DFT results

We ran AM05 on C14 HfMn2 [P63/mmc] and found that its spin moment of Hf is 0.00 μB and its spin moment of Mn is 0.00 μB.
When zinc arsenide [P42/nmc] (on the r2SCAN structure) is calculated with HSE06 with spin-orbit coupling, the calculated least direct gap is 0.51 eV. Measurements on Zn3As2 (I41/acd) find a band gap of 1.0 eV.
We ran PBE+D3 on klockmannite CuSe [P63/mmc] and found that its volume is 20 Å³/atom. Measurements on it find a volume of 19.31 Å³/atom (diffraction).
When Ce6S17Si4 [P-1] is calculated with r2SCAN+D3, the spin moment of Ce is 1.00 μB.
When D022 tantalum trialuminide is calculated with PBE+D3, the lattice constant a is 3.815 Å and the lattice constant c is 8.466 Å. Experiment gives it a = 3.84, c = 8.56 Å (DO22).
When Rh [Fm-3m] is calculated with BLYP, the lattice constant a is 3.899 Å. Measurements on it find a = 3.803 Å (fcc).
We ran PBE0 on distorted inverse spinel lithium copper vanadate (remark: in its own antiferromagnetic order) and found that its net magnetic moment is 0.0 μB/atom. When LiCuVO4 (Imma) is measured, the saturation moment per atom is 0.1643 μB (single crystal, in a saturating field, along c, 1.3 K, pulsed-field magnetisation).
We ran r2SCAN on alpha-bismuth selenide and found that its formation energy is -0.4 eV/atom. In the lab, Bi2Se3 (R-3m) shows a formation enthalpy of -139 kJ/mol (at 298 K, by electromotive force measurements).
When wolframite indium tantalate [P2/c] is calculated with r2SCAN0, the bulk modulus is 206 GPa. When InTaO4 (P2/c) is measured, the bulk modulus is 179 GPa (wolframite).
When As2In2Sr [P63/mmc] is calculated with PBE+D3, the elastic constant C33 is 87.2 GPa, the elastic constant C44 is 27.3 GPa and the elastic constant C66 is 31.5 GPa.
When Bi2Ca [Cmcm] is calculated with HSE06+D3, the volume is 28 Å³/atom. When it is measured, the volume is 30.82 Å³/atom (diffraction).
When Ba2InSbSe5 [Cmc21] is calculated with rVV10, the lattice constant a is 4.372 Å, the lattice constant b is 19.319 Å and the lattice constant c is 13.264 Å. Measurements on it find a = 4.305, b = 18.968, c = 13.034 Å (153 K, X-ray diffraction, on the paper's own axes).
We ran HSEsol on Sr-122 [I4/mmm] and found that its volume is 20 Å³/atom. Measurements on SrFe2As2 (I4/mmm) find a volume of 19.04 Å³/atom (diffraction).
We ran vdW-DF-cx on delafossite CrO2Pd and found that its spin moment of Cr is 2.15 μB. When it is measured, the ordered moment is 2.2 μB (for Cr, at 2 K, by neutron diffraction, on a single crystal).
We ran r2SCAN+D4 on CuNb3O8 [P21/c] and found that its calculated least direct gap is 0.93 eV. Measurements on it find a smallest direct gap of 1.45 eV (powder, optical absorption edge).
We ran r2SCANh on AlBeHO5Si [P21/c] and found that its calculated least direct gap is 7.49 eV.